{"compound": "PtNi", "space_group": "P-6m2", "method": "PET-OMat-S (machine-learned potential)", "E_form [eV atom⁻¹]": -0.02, "lab value": "PtNi (P4/mmm): formation enthalpy = -19 kJ/mol (298 K, calorimetry)"}
{"compound": "ordered Sn₀.₂₅Si₀.₇₅O₂", "space_group": "Pmmm", "method": "DFT-PBEsol", "E_form [eV atom⁻¹]": -2.39}
{"compound": "SnSb₂S₂Te₂", "space_group": "I-4m2", "method": "PET-MAD-S 1.6 (machine-learned potential)", "average volume per atom [Å³/atom]": 28.4}
{"compound": "ordered GeSe₀.₂₅Te₀.₇₅", "space_group": "C2/m", "system": "at 4 GPa", "method": "DFT-r2SCAN", "unit-cell edge length a [Å]": 13.52, "unit cell dimension b [Å]": 4.078, "cell parameter along the c axis [Å]": 7.030, "theoretical density [g/cc]": 6.542, "mean NN distance [Å]": 2.842, "shortest Se–neighbor distance in the first coordination shell [Å]": 2.803}
{"compound": "NbTi₃O₈", "space_group": "C222", "method": "MACE-MPA-0 (machine-learned potential)", "remark": "without LO-TO splitting", "maximum zone-center phonon frequency (no LO-TO splitting) [cm⁻¹]": 621}
{"compound": "ordered Mg₀.₅Zn₀.₅O", "space_group": "R-3m", "system": "-1.5% biaxial strain in the (0001) plane", "method": "MACE-MPA-0 (machine-learned potential)", "average volume per atom [Å³/atom]": 9.7}
{"compound": "Ge₂CO₂", "space_group": "I-4m2", "method": "DFT (LDA)", "elastic stiffness c13 [GPa]": 53.01, "elastic stiffness c33 [GPa]": 62.15, "elastic stiffness c44 [GPa]": 47.24}
{"compound": "Ru₄IrCu₃Al₆", "space_group": "Amm2", "method": "PET-MAD-S 1.6 (machine-learned potential)", "average volume per atom [Å³/atom]": 13.1}
{"compound": "beta-NaFeO2-type magnesium silicon nitride", "method": "SevenNet-0 (machine-learned potential)", "average volume per atom [Å³/atom]": 10.8}
{"compound": "anti-CdI2-type dititanium oxide", "space_group": "P-3m1", "system": "at 2 GPa", "method": "DFT-PBEsol", "average volume per atom [Å³/atom]": 11.8}
{"compound": "Ba2BiSbO6", "space_group": "Fm-3m", "system": "+2.4% biaxial strain in the (001) plane, other dimensions held", "method": "PBEsol+D3", "theoretical VBM–CBM gap [eV]": 1.28}
{"compound": "ordered SrHf₀.₅Ti₀.₅O₃", "space_group": "P4/mmm", "system": "-1% biaxial strain in the (100) plane", "method": "CHGNet 0.3.0 (machine-learned potential)", "average volume per atom [Å³/atom]": 13.1}